Compound & Space group & System & Functional & Remark & Result & measured \\
\hline
orthorhombic Ru$_2$Y$_2$Zn & #71 & - & WC & - & ΔH$_f$ -0.35 eV/atom & - \\
rhombohedral BGaP$_2$ & #160 & - & DFT (PBEsol) & - & C13 49.80 GPa; C33 281.9 GPa; C44 73.56 GPa; Poisson's ratio (Voigt–Reuss–Hill average) 0.208; theoretical Vickers hardness (H$_v$, empirical model) 12.20 GPa; longitudinal wave speed c$_L$ in a polycrystal 7.608 km/s & - \\
monoclinic GeMgO$_8$P$_2$ & #12 & - & DFT (PBEsol) & - & elastic Debye temperature θ$_D$ 656.6 K & - \\
orthorhombic LaPrPt$_4$Sc$_2$Zn$_2$ & #21 & - & DFT (PBEsol) & - & density of electronic states g(E) within roughly 0.4 eV on either side of the Fermi level 1.228 states/eV per atom; spin polarisation in the vicinity of the Fermi level 47.14 %; maximum atom-resolved spin moment 2.022 Bohr magnetons; ΔE$_{mix}$ vs. I-4m2 LaScPt$_2$Zn and I-4m2 PrScPt$_2$Zn -0.154 meV/atom & - \\
cubic CoFeGaV & #216 & under biaxial strain of -1.6% in the (001) plane & PBEsol+DMFT & - & calculated electronic band gap 0.00 eV & - \\
trigonal GeSiSn & #156 & under biaxial strain of -2% in the (0001) plane & r2SCAN meta-GGA & without LO-TO splitting & highest optical phonon frequency at Γ 460 1/cm & - \\
Ca2IrH5 & I4mm & on the lattice of Sr2IrH5 & HSE06 hybrid DFT & - & lowest optical phonon frequency at Γ (imaginary shown as negative) 102.9 1/cm & - \\
triclinic Au$_4$Mg$_2$S$_3$Se$_5$ & #1 & - & PET-OMat-S (machine-learned potential) & - & ΔH$_f$ -0.37 eV/atom & - \\
cubic AsRuTa & #216 & - & r2SCAN+rVV10 & - & calculated electronic band gap 0.87 eV & - \\
rhombohedral AlAs$_2$Ga$_4$P$_3$ & #160 & under biaxial strain of +1.5% in the (10-10) plane & DFT (PBEsol) & without LO-TO splitting & highest optical phonon frequency at Γ 414 1/cm & - \\
tetragonal ordered In$_{0.75}$Ga$_{0.25}$As & #115 & - & r2SCAN+SOC & - & cell volume per atom 27.0 Å^3/atom & - \\
Ti4PAsBiSb & P2/m & - & r2SCAN meta-GGA & - & lowest optical phonon frequency at Γ (imaginary shown as negative) 66.71 1/cm & - \\
Zn3ScAlS6 & R3m & - & LDA+U & - & effective mass of electrons 0.70 m_0 & - \\
rhombohedral In$_6$O$_{12}$W & #148 & under biaxial strain of +1.5% in the (0001) plane & DFT (PBEsol) & - & cell volume per atom 12.5 Å^3/atom & unstrained In6O12W (R-3): volume = 12.19 Å³/atom (diffraction) \\
ZrZnGa2 & P4/mmm & - & MS2 & - & cell volume per atom 16.3 Å^3/atom & - \\
rhombohedral Mg$_3$O$_8$Ti$_2$Zn & #166 & - & DFT (PBEsol) & - & effective mass of electrons 3.78 m_0 & - \\
hexagonal AgAlZn & #187 & same cell size and shape as MgAgZn & HSE06 hybrid DFT & - & calculated electronic band gap 0.00 eV & - \\
monoclinic HfNZr$_2$ & #5 & -1% [100] uniaxial strain & DFT (PBEsol) & - & cell volume per atom 17.4 Å^3/atom & - \\
Rb2Na2ThO4 & C2/m & - & DFT (PBEsol) & - & total (electronic + ionic) dielectric constant 9.9 & - \\
tetragonal CdMg$_2$O$_4$Zn & #99 & under biaxial strain of -3% in the (001) plane & BLYP & doubtful: it relaxed to a cell whose proportions differ from the given one's by over 8% & cell volume per atom 11.8 Å^3/atom & - \\
FeCo2Ga & Fm-3m & - & DFT (PBEsol) & without LO-TO splitting & highest optical phonon frequency at Γ 265 1/cm & - \\
NiPdZn2As2 & P-4m2 & - & WC & - & cell volume per atom 16.0 Å^3/atom & - \\
Y3Ag2Al & P-3m1 & - & GAM & doubtful: it includes the strain energy of another functional's geometry & ΔH$_f$ -0.17 eV/atom & - \\
tetragonal Ge$_2$La$_2$OY$_2$ & #139 & - & r2SCAN meta-GGA & - & cell volume per atom 24.4 Å^3/atom & - \\